Simulation summary

crystal & space group & system & functional & remark & highest phonon wavenumber at q = 0 (without LO–TO splitting) [cm⁻¹] & expt. \\
\hline
CoPtCu$_2$ & Pmmm & - & EAM (force field) & without LO-TO splitting & 282 & - \\
Ruddlesden-Popper distrontium titanate & - & under biaxial strain of +0.75% in the (100) plane & PBEsol & without LO-TO splitting & 552 & unstrained Sr2TiO4 (I4/mmm): highest zone-centre phonon = 578 cm⁻¹ (powder, Raman) \\
NaSr$_2$O$_6$Br & Fm$\bar{3}$m & - & MACE-MPA-0 (machine-learned potential) & without LO-TO splitting & 680 & - \\
Ba$_2$HfO$_4$ & I4/mmm & uniaxial strain ε = -1% along [001] & PBEsol & without LO-TO splitting & 561 & - \\
LiIn & Fd$\bar{3}$m & fixed LiCd cell & PET-OMAD-S (machine-learned potential) & without LO-TO splitting & 313 & - \\
lanthanum pyrosilicate (La$_2$Si$_2$O$_7$) & P2$_1$/m & - & r²SCAN+D3(BJ)-ATM & without LO-TO splitting & 1031 & - \\
chalcopyrite AgAlSe2 & I-42d & +1.5% biaxial strain in the (110) plane & PBE & without LO-TO splitting & 337 & - \\
SnGeSeTe & P4/mmm & - & LDA & without LO-TO splitting & 124 & - \\
CoAl$_2$ & I4/mmm & - & PBEsol & without LO-TO splitting & 466 & - \\
NiAs-type magnesium telluride & P6$_3$/mmc & under biaxial strain of +2% in the (10$\bar{1}$0) plane & PBEsol & without LO-TO splitting & 296 & - \\
delta′-niobium mononitride & P6$_3$/mmc & uniaxial strain ε = +2.4% along [0001] & PBE & without LO-TO splitting & 610 & - \\
HfSSe & P$\bar{3}$m1 & at a pressure of 8 GPa & r²SCAN+rVV10 & without LO-TO splitting & 354 & - \\